DFT results

## ilmenite-type NaNbO3 (R-3), +2% biaxial strain in the (0001) plane, other dimensions held
PBEsol results
energy relative to the unstrained cell: 9.389 meV/atom
mean in-plane stress, positive in tension: 5.629 GPa

## CdAlInO4 (Imma)
PBEsol results
static dielectric constant: 11.0

## BiSeCl (Pmmn)
r2SCAN+rVV10+SOC results
formation energy: -0.64 eV per atom

## ReCoGe (P63/mmc)
HISS results
computed band gap: 0.00 eV

## CaGe (Cmcm), biaxial ε_∥ = +3%, (001) plane
r2SCAN results
density of states within about 0.2 eV of the Fermi level: 0.383 states/eV per atom
energy relative to the unstrained cell: 14.46 meV/atom
mean in-plane stress, positive in tension: 3.005 GPa

## HgZn5S4Te2 (R3), shear strain of +4.5% between the [11-20] and [0001] directions
PBEsol results
computed smallest direct gap: 0.558 eV

## Ba2AlNbO6 (Fm-3m)
HSE06 results
formation energy: -3.03 eV per atom

## KTlSeS (Ima2), +1.5% uniaxial strain along [010]
PBEsol results
volume: 27.3 Å³ per atom

## Ga2AlBSb4 (P3m1), biaxial ε_∥ = +1%, (0001) plane
r2SCAN results
lowest optical phonon at the zone centre (negative if imaginary): 40.50 cm⁻¹

## WPtAu (I4mm), lattice parameters set to WPtNi values
r2SCAN results
resistivity times mean free path, ρλ (along c): 12.14 10⁻¹⁶ Ω m²

## KNaLiVTe4 (I-4)
PBEsol results
volume: 32.9 Å³ per atom

## 3R-GaSe, +1% strain applied along the [1-100] axis
HSE06+D3 results
volume: 25.2 Å³ per atom
observed: unstrained GaSe (P63/mmc): volume = 24.13 Å³/atom (diffraction)

## Sc2SnSe (R-3m)
PET-OMat-S (machine-learned potential) results
elastic constant C44: 39.51 GPa
Poisson's ratio (Hill average): 0.376
longitudinal speed of sound in a polycrystal: 4.189 km/s
transverse speed of sound in a polycrystal: 1.869 km/s
elastic Debye temperature: 222.0 K

## PbZn4Te2Se3 (Cm)
r2SCAN results
formation energy: -0.62 eV per atom

## ordered Ge0.4Sn0.6 (R3m), (0001)-plane biaxial strain: +4.5%, cell clamped out of plane
r2SCAN results
remark: without LO-TO splitting
highest zone-center phonon: 210 cm⁻¹

## ordered Cd0.25Zn0.75Te (R3m)
PBEsol results
remark: without LO-TO splitting
highest zone-center phonon: 193 cm⁻¹

## L21 Co2MnSn
r2SCAN+rVV10 results
volume: 13.0 Å³ per atom
observed: volume = 13.57 Å³/atom (diffraction)

## Cs2SeCl4Br2 (I4/mmm)
PBEsol results
electron effective mass: 0.51 electron masses

## Nb3MoRu2 (Cmmm)
HSE06 results
bulk modulus: 257 GPa

## YCuGa2Al4 (P4/mmm)
PBEsol results
density of states within about 0.2 eV of the Fermi level: 0.294 states/eV per atom

## Lu4O4HF3 (Pm)
PBEsol results
formation energy: -3.44 eV per atom

## Cd2AgZn (P4mm), lattice parameters set to Au2AgZn values
HISS results
remark: doubtful
mean Fermi velocity: 16.50 10⁵ m/s

## K2CdSiSe4 (I-42m)
HSE06 results
density: 3.978 g/cm³
mean distance to the nearest neighbour: 2.613 Å
lattice constant a: 8.104 Å
lattice constant c: 6.796 Å
mean distance from the Se site to its 2 nearest neighbours: 2.494 Å

## CaPdAl6 (P4/mmm)
r2SCAN results
volume: 19.3 Å³ per atom

## ordered Rb0.75K0.25NaS (I4mm)
r2SCAN results
static dielectric constant: 8.0

## Ba2LaTaO6 (R-3), +0.8% uniaxial strain along [1-100]
HSE06 results
volume: 16.1 Å³ per atom

## TaPbSe2 (P-6m2)
r2SCAN+SOC results
density of states within about 0.4 eV of the Fermi level: 0.416 states/eV per atom

## Sr2YAgSe4 (P2/m)
PBEsol results
remark: without LO-TO splitting
highest zone-center phonon: 195 cm⁻¹

## MgTiRu2 (P4/mmm)
r2SCAN results
density: 7.767 g/cm³
mean distance to the nearest neighbour: 2.644 Å
lattice constant a: 3.075 Å
lattice constant c: 6.201 Å
mean distance from the Ti site to its 8 nearest neighbours: 2.617 Å

## ordered In0.4Al0.6As0.4Sb0.6 (R3m), biaxial ε_∥ = -3%, (0001) plane
evGW@r2SCAN results
computed smallest direct gap: 1.312 eV

## SnSi5 (I-4m2), +3.6% strain along [110], no Poisson relaxation
HSE06 results
computed band gap: 0.80 eV

## Na2CaGeCl6 (R3)
PET-OMAD-S (machine-learned potential) results
elastic constant C44: 13.87 GPa
Poisson's ratio (Hill average): 0.340
longitudinal speed of sound in a polycrystal: 4.112 km/s
transverse speed of sound in a polycrystal: 2.023 km/s
elastic Debye temperature: 230.2 K